Computed values

formula; space group; system; expt.; method; remark; result
Ti2Ru; P-3m1, no. 164; -; -; PET-OMat-S (machine-learned potential); -; enthalpy of formation -0.46 eV per atom
CuC4N3; Ima2, no. 46; at the lattice parameters of AgC4N3; -; HSE06+D3; -; calculated lowest direct bandgap 4.499 eV
C49 HfSi2; Cmcm; +0.5% biaxial strain in the (010) plane; -; LDA (VWN); -; N(E) within ~0.2 eV of EF 0.258 states/eV per atom
potassium hexafluorotantalate(V); R-3, no. 148; at the lattice parameters of TlTaF6; -; TM; -; calculated lowest direct bandgap 6.437 eV
LaSnSiSb; Pmmm, no. 47; -; -; r2SCAN meta-GGA; doubtful; N(E) within ~0.4 eV of EF 0.551 states/eV per atom
AgHSe; Aem2, no. 39; -; -; HSE06+D3(BJ); doubtful: it relaxed to a cell whose proportions differ from the given one's by over 8%; volume per atom 19.6 Å³/atom
ZrTiS4Br4; C2, no. 5; -; -; BEEF-vdW; -; calculated band gap Eg 1.12 eV
Ga3BP3Sb; Amm2, no. 38; -; -; PET-OMat-S (machine-learned potential); -; volume per atom 20.3 Å³/atom
TiPtS2Se2; P-3m1, no. 164; -; -; rVV10; -; bulk modulus K 44 GPa
AlBN2; R3m; at 6 GPa; -; r2SCAN meta-GGA; -; "lowest zone-center optical phonon frequency (negative if imaginary) 317.1 cm^-1; lattice thermal conductivity (κxx + κyy + κzz)/3 at room temperature 36.24 W/(m K); lattice thermal conductivity perpendicular to the c axis at room temperature 30.91 W/(m K); average κL at room temperature (isotopically pure) 36.74 W/(m K)"
Ta3Cr2; I4/mmm, no. 139; -; -; GGA-PBEsol; -; calculated band gap Eg 0.00 eV
Zn3TeS2; I212121, no. 24; -; -; optB88-vdW; -; hole effective mass (harmonic mean over directions) 0.380 m_0
NaH3N3C3O3Cl; R3m, no. 160; (0001) biaxial strain, ε = -2.25%; -; HSE06 hybrid DFT; -; calculated band gap Eg 6.58 eV
ordered ZnS0.5Te0.5; R3m, no. 160; shear strain of +3.6% between the [0001] and [1-100] directions; -; HSE06 hybrid DFT; -; "mean nearest-neighbour distance 2.445 Å; min. S–1NN distance 2.338 Å; longest S–neighbour distance in the first coordination sphere 2.464 Å"
BaPbWO6; P312, no. 149; -; -; HSE06 hybrid DFT; -; lowest zone-center optical phonon frequency (negative if imaginary) 31.97 cm^-1
CoMn8; I4/mmm, no. 139; -; -; r2SCAN meta-GGA; "not the ground state; doubtful"; volume per atom 10.4 Å³/atom
ScNiCuZn; F-43m; -; -; PET-OMat-S (machine-learned potential); -; volume per atom 14.3 Å³/atom
Mg4IrAuIn2; P-6m2, no. 187; -; -; MACE-MPA-0 (machine-learned potential); -; lowest zone-center optical phonon frequency (negative if imaginary) 29.67 cm^-1
HfTi2N2; Immm; -; -; PBEsol+DMFT; -; "largest local d moment surviving at long times in the paramagnet 0.090 μB; largest unscreened (instantaneous) d-shell local moment 1.506 μB; quasiparticle mass enhancement 1.143"
Mg2BeZnSe4; I-42m; -; -; r2SCAN meta-GGA; -; hole effective mass (harmonic mean over directions) 0.470 m_0
HfTa2AlC4; Pmmm, no. 47; -; -; GGA-PBEsol; -; electrical resistivity at 300 K 19.4 μΩ-cm
SiGe; R-3m; -; Si0.5Ge0.5 (diamond-type random alloy, Fd-3m): highest zone-centre phonon = 490 cm⁻¹ (film, 300 K, Raman scattering); r2SCAN meta-GGA; without LO-TO splitting; highest optical phonon frequency at Γ 490 cm^-1
Cs2CdZrO4; I-4, no. 82; -; -; DFT-LDA; -; enthalpy of formation -2.25 eV per atom
GaAl4Sb3As2; R3m, no. 160; -; -; r2SCAN meta-GGA; -; lowest zone-center optical phonon frequency (negative if imaginary) 40.66 cm^-1